Calculated properties

Compound	Symmetry	System	Functional	Remark	Result	experiment
pyrite-type ZnSe$_2$	-	iodine substitutional on selenium, substitution level 1/16	HSE06@PBE	-	theoretical widest gap near the Fermi level 0.863 eV; theoretical gap between filled and empty levels 0.863 eV; net spin moment of the cell 0.999 μB; largest spin moment on one atom 0.242 μB	-
rhombohedral GeSi$_7$	R3m	boron substitutional on silicon (site 6 of 7), substitution level 1/28	LDA	-	theoretical widest gap near the Fermi level 0.351 eV; theoretical gap between filled and empty levels 0.000 eV	-
SnSi2GeO8	P1	neutral O vacancy (site 6 of 8), 24-atom cell	LDA	-	theoretical widest gap near the Fermi level 3.181 eV; theoretical gap between filled and empty levels 3.181 eV	-
triclinic BiSbS$_3$	P-1	neutral antimony monovacancy, simulation box of 30 atoms	r2SCAN	-	theoretical widest gap near the Fermi level 0.970 eV; theoretical gap between filled and empty levels 0.000 eV	-
Cd5HgS2Se4	P3m1	-	PBE	-	theoretical widest gap near the Fermi level 0.257 eV; theoretical gap between filled and empty levels 0.257 eV	-
alpha-VSO5	P4/n	-	HSE06	doubtful	theoretical widest gap near the Fermi level 3.247 eV	-
tetragonal GeSc$_2$Te$_4$	I-4m2	-	r2SCAN	-	theoretical widest gap near the Fermi level 0.515 eV; theoretical gap between filled and empty levels 0.515 eV	-
monoclinic magnesium cadmium zinc sulfide (Mg$_2$CdZnS$_4$)	Pm	phosphorus substitutional on sulfur (next to 3 Mg and 1 Zn), substitution level 1/16	PBE0	doubtful	theoretical widest gap near the Fermi level 1.776 eV; net spin moment of the cell 1 μB	-
SiO2	P6322	Sb substituting for Si, 8.33% Sb	PBEsol	-	theoretical widest gap near the Fermi level 3.269 eV; theoretical gap between filled and empty levels 0.475 eV	undoped SiO2 (amorphous, fused silica): band gap 8.9 eV
α-CuAlCl$_4$	-	-	r2SCAN	-	theoretical widest gap near the Fermi level 3.086 eV; theoretical gap between filled and empty levels 3.086 eV	optical gap 4.39 eV (powder, diffuse reflectance)
hexagonal GaN	-	oxygen substitutional on nitrogen, 6.25% O doping, +2% biaxial strain in the (0001) plane	r2SCAN	-	theoretical widest gap near the Fermi level 1.914 eV; theoretical gap between filled and empty levels 0.000 eV	undoped GaN (P63mc): band gap 3.45 eV (298 K, direct)
cubic CoSbS	P2$_1$3	neutral antimony on the sulfur site, simulation box of 24 atoms	LAK	-	theoretical widest gap near the Fermi level 0.625 eV; theoretical gap between filled and empty levels 0.000 eV	undoped CoSbS (phase not stated): band gap 0.69 eV (from high-temperature resistivity, resistivity Arrhenius fit)